DFT results

When CdZn3Se3Te (R3m, rhombohedral) is calculated with r2SCAN (remark: doubtful), the mean electronic relative permittivity is 6.870 and the long-wavelength refractive index (mean over directions) is 2.621. We ran HISS on Sc2GaN3 (P3m1, trigonal) and found that its computed smallest direct gap is 4.248 eV. When SrPdCd4 (P-6m2) is calculated with PBEsol, the computed band gap is 0.00 eV. We ran HSE06 on BaZrN2 (P4/nmm) and found that its formation energy is -1.38 eV/atom. We ran r²SCAN+D3(BJ) on ZrSn2S4Se2 (Cm, monoclinic) and found that its mean electron effective mass is 0.64 m_e. We ran PBEsol+D3(BJ) on Sr4ZnIn (P4/mmm, tetragonal) and found that its density of states within about 0.2 eV of the Fermi level is 0.817 states/eV per atom. When ZrV2CN2 (Imm2, orthorhombic) is calculated with PET-OMat-S (machine-learned potential), the volume is 10.2 Å³/atom. We ran PET-OMAD-S (machine-learned potential) on Rh5Pd (P4/mmm, tetragonal) and found that its volume is 13.7 Å³/atom. We ran r²SCAN+D3(BJ)+SOC on InAl2GaP2Sb2 (Pm, monoclinic) and found that its volume is 25.5 Å³/atom. We ran PET-OMat-S (machine-learned potential) on Nb4GaGeC2 (P-6m2, hexagonal) and found that its formation energy is -0.56 eV/atom. We ran N12-SX on AgIn3As2Se2 (P-4m2) and found that its computed smallest direct gap is 0.474 eV and its hole mass (harmonic mean over directions) is 0.129 m_e. When CsAgMgTe2 (I-4m2, tetragonal) (+3% [100] uniaxial strain) is calculated with r2SCAN, the energy relative to the unstrained cell is 4.024 meV/atom and the uniaxial stress, positive in tension is 1.256 GPa. We ran r2SCAN on LaIrCo2 (C2/m, monoclinic) and found that its net magnetic moment is 0.81 μB/atom. When ZnGa2Se4 (P-42m, tetragonal) is calculated with GW (G0W0@r²SCAN), the computed smallest direct gap is 2.489 eV. In the lab, ZnGa2Se4 (defective stannite, I-42m) shows a band gap of 2.32 eV (single crystal, 298 K, optical absorption). When Gd3ScC (Pm-3m, cubic) is calculated with MACE-MPA-0 (machine-learned potential), the lowest optical phonon at the zone centre (negative if imaginary) is 78.37 cm⁻¹. When ZrPtGeSi (Pmn2_1, orthorhombic) is calculated with HSE06, the computed band gap is 0.00 eV. When CdHg3ZnSe5 (Imm2, orthorhombic) is calculated with SOGGA11 (remark: without LO-TO splitting), the highest zone-center phonon frequency is 197 cm-1. When TiW2MoSi8 (Pmmm, orthorhombic) is calculated with r2SCAN, the phonon-limited resistivity at 300 K is 18.5 μΩ cm. We ran revPBE0 on Hf3ZrO8 (P1, triclinic) and found that its computed band gap is 6.56 eV. When Cu2HgGeS2Se2 (Fmm2, orthorhombic) is calculated with r2SCAN, the lowest optical phonon at the zone centre (negative if imaginary) is 34.07 cm⁻¹, the mean lattice thermal conductivity at 300 K is 1.523 W/(m K) and the mean lattice thermal conductivity at 300 K with a single isotope of each element is 1.530 W/(m K). We ran HSE06 on WC-type MoP (uniaxial strain ∥ [1-100]: +2.4%, transverse dimensions constant) (remark: without LO-TO splitting) and found that its highest zone-center phonon frequency is 413 cm-1. As measured, unstrained MoP (P-6m2) has a highest zone-centre phonon of 409 cm⁻¹ (single crystal, Raman at room temperature). We ran r2SCAN on Sc2TeSe3 (P1, triclinic) (remark: without LO-TO splitting) and found that its highest zone-center phonon frequency is 282 cm-1. When Ba3CaN2O (P4/mmm) is calculated with r2SCAN, the formation energy is -1.05 eV/atom. When CaCu2Sn (P4/mmm, tetragonal) (same cell size and shape as CaPd2Sn) is calculated with r2SCAN, the mean distance to the nearest neighbour is 2.917 Å and the mean distance from the Cu site to its 8 nearest neighbours is 2.917 Å. We ran BEEF-vdW on VAu4 (Fmmm, orthorhombic) and found that its computed band gap is 0.00 eV. We ran GAM on VPt3 (Pm-3m, cubic) (+1.5% [001] uniaxial strain) (remark: without LO-TO splitting) and found that its highest zone-center phonon frequency is 207 cm-1. We ran PBEsol on Cu2CdGeSTe3 (Cm, monoclinic) and found that its volume is 25.5 Å³/atom. We ran LDA on Ag2O3 (Fdd2) and found that its computed smallest direct gap is 0.658 eV. When wurtzite InSb is calculated with r2SCAN, the volume is 35.2 Å³/atom. In the lab, InSb (F-43m) shows a volume of 33.98 Å³/atom (diffraction). We ran r2SCAN on Zn3SSeTe (Cm) and found that its mean electron effective mass is 0.14 m_e. When AgNi2In (P63/mmc) is calculated with SevenNet-0 (machine-learned potential), the volume is 15.4 Å³/atom. We ran PET-OMAD-S (machine-learned potential) on LiIn2SbTe2 (I-4m2) (remark: without LO-TO splitting) and found that its highest zone-center phonon frequency is 334 cm-1.